We ran GGA-PBEsol on monoclinic ScGe2SbSe5 (space group Cm) and found that its lowest optical phonon at the zone centre (negative if imaginary) is 31.20 cm⁻¹.

We ran HSE on monoclinic Y7InO12 (space group Pm) and found that its computed smallest direct gap is 3.973 eV.

We ran GGA-PBEsol on tetragonal MgZn2S2Se (space group I-4m2) and found that its elastic Debye temperature is 310.6 K.

When NbSi4C5 (space group I-4) is calculated with PET-OMAD-S (machine-learned potential), the elastic constant C44 is 114.9 GPa, the Poisson's ratio (Hill average) is 0.295, the longitudinal speed of sound in a polycrystal is 9.084 km/s, the transverse speed of sound in a polycrystal is 4.899 km/s and the elastic Debye temperature is 729.0 K.

When monoclinic gallium sesquisulfide (space group Cc) (-1.5% uniaxial strain along [010], other dimensions held) is calculated with r²SCAN (remark: without LO-TO splitting), the top optical phonon is 408 cm-1. As measured, unstrained Ga2S3 (Cc) has a highest zone-centre phonon of 411 cm⁻¹ (powder, infrared spectroscopy).

When CdZn2Se3 (space group P3m1) (at 1.5 GPa) is calculated with QSGW, the computed smallest direct gap is 2.528 eV.

When monoclinic CsKAgSb (space group P21/m) (-1.2% biaxial strain in the (001) plane) is calculated with GGA-PBEsol, the computed smallest direct gap is 1.050 eV.

When triclinic Lu5InWO12 (space group P1) is calculated with r²SCAN, the density is 9.368 g/cm³, the mean distance to the nearest neighbour is 2.051 Å, the lattice constant a is 6.238 Å, the lattice constant b is 6.347 Å, the lattice constant c is 6.372 Å and the mean distance from the In site to its 7 nearest neighbours is 2.344 Å.

We ran DD-RSH-CAM on tetragonal Rb2TaSCl5 (space group I4mm) and found that its computed smallest direct gap is 4.969 eV.

We ran HSE on A15 Fe (space group Pm-3n) and found that its volume is 12.7 Å³/atom. As measured, Fe (Im-3m) has a volume of 11.64 Å³/atom (10 K, diffraction).

When In3AlP2Sb2 (space group Cmm2) is calculated with HSE, the computed band gap is 0.70 eV.

We ran SevenNet-l3i5 (machine-learned potential) on BeZnHgTe3 (space group Cc) and found that its lowest optical phonon at the zone centre (negative if imaginary) is 29.14 cm⁻¹.

When tetragonal SrCrO4 (strontium chromate(VI)) (space group I41/amd) is calculated with HSE (remark: doubtful: it includes the strain energy of another functional's geometry), the energy of formation is -2.21 eV/atom. Measurements on SrCrO4 (monoclinic, P21/c) find a formation enthalpy of -1435 kJ/mol.

We ran PET-OMAD-S (machine-learned potential) on Al5C3N (space group P63mc) (+0.5% uniaxial strain along [11-20]) and found that its energy relative to the unstrained cell is 0.214 meV/atom and its uniaxial stress, positive in tension is 1.228 GPa.

We ran MS-PBEl on tetragonal LaSr2Ca3 (space group P4/mmm) and found that its density of states within about 0.2 eV of the Fermi level is 1.349 states/eV per atom.

We ran GGA-PBEsol on orthorhombic Ta2VN3 (space group Ima2) and found that its volume is 10.5 Å³/atom.

We ran HSEsol+SOC on Zr3RhIn3Ge2 (space group P-62m) and found that its computed band gap is 0.00 eV.

When LiCa2AsO (space group P4/mmm) is calculated with GGA-PBEsol, the bulk modulus is 68 GPa.

When monoclinic Bi2Se2IBr (space group Pm) is calculated with r²SCAN+D3(BJ) (remark: without LO-TO splitting), the top optical phonon is 180 cm-1.

When Hf6NiGa2 (space group P-62m) is calculated with HSE12s, the volume is 19.5 Å³/atom.

When orthorhombic Sn2Cl3Br (space group Cmcm) is calculated with rVV10 (remark: without LO-TO splitting), the top optical phonon is 242 cm-1.

When Hf2ZrSeS5 (space group Cm) is calculated with PET-MAD-S 1.6 (machine-learned potential), the shear modulus (Hill average) is 33.63 GPa, the Young's modulus (Hill average) is 82.97 GPa, the highest zone-centre vibration of the computed cell is 404.3 cm⁻¹, the energy of mixing from Hf2ZrS6 and Hf2ZrSe6 in the Cm structure is -1.448 meV/atom, the Poisson's ratio (Hill average) is 0.234 and the longitudinal speed of sound in a polycrystal is 4.208 km/s.

When Sr2Ir2AlSi (space group P4mm) (-3% biaxial strain in the (001) plane) is calculated with r²SCAN (remark: without LO-TO splitting), the top optical phonon is 389 cm-1.

We ran RPA@r²SCAN on cubic HfPdNiAl (space group F-43m) and found that its energy of formation is -0.69 eV/atom.